First-principles data

formula; symmetry; case; functional; remark; result; experiment
TaW3Si8; #69; Bi substitutional on Si (next to 5 Si, 1 Ta and 4 W), sublattice concentration 1/16; r2SCAN; -; density of states N(E) averaged over approximately E_F ± 0.4 eV 0.195 states/eV per atom; -
(111) diamond cubic silicon surface; #227; H-terminated 12.6 Å slab; SCAN; -; EA 3.71 eV; -
Zr2S3Se; P-3m1; neutral Zr vacancy (site 2 of 3), 36-atom cell, from the pure elements; PET-OMat-S+D3(BJ) (machine-learned potential); -; formation enthalpy 7.03 eV; -
InGa2P2Sb; #156; Pb substitutional on In, sublattice concentration 1/4; PBE; doubtful; density of states N(E) averaged over approximately E_F ± 0.4 eV 0.187 states/eV per atom; -
iron; -; (001) slab, around 14 angstroms thick, outermost iron swapped out for copper; PBE; doubtful; "density of states N(E) averaged over approximately E_F ± 0.2 eV 1.179 states/eV per atom; spin polarization ratio near the Fermi energy -25.95 %; largest local spin magnetic moment μ_spin 1.880 μ_B"; -
(010) ordered Hf0.5Ti0.5Si2 surface; #38; 3.6 Å thin film; RPBE; -; density of states N(E) averaged over approximately E_F ± 0.2 eV 0.928 states/eV per atom; -
(100) ordered SrHf0.5Zr0.5O3 surface; #87; 5.7 Å thin film; PBEsol; -; IP 5.30 eV; -
delta′-dititanium nitride; -; P substitutional on N, sublattice concentration 1/10; PBE; -; density of states N(E) averaged over approximately E_F ± 0.4 eV 0.540 states/eV per atom; -
(110) HfSnS4 surface; #74; 7.7 Å thin film; HSE06@PBE; -; calculated electronic band gap 1.81 eV; -
NbWSe2Te2; #156; -; LDA; -; density of states N(E) averaged over approximately E_F ± 0.4 eV 0.469 states/eV per atom; -
(11-20) ordered Mg0.5Zn0.5O surface; #160; 8.1 Å thin film; PBE0@PBE; -; calculated electronic band gap 4.45 eV; Mg0.5Zn0.5O (alloy, P63mc): band gap = 4.5 eV (film)
CdNiCl4; #12; 2D form, number of layers: 1; LDA; -; calculated electronic band gap 0.91 eV; -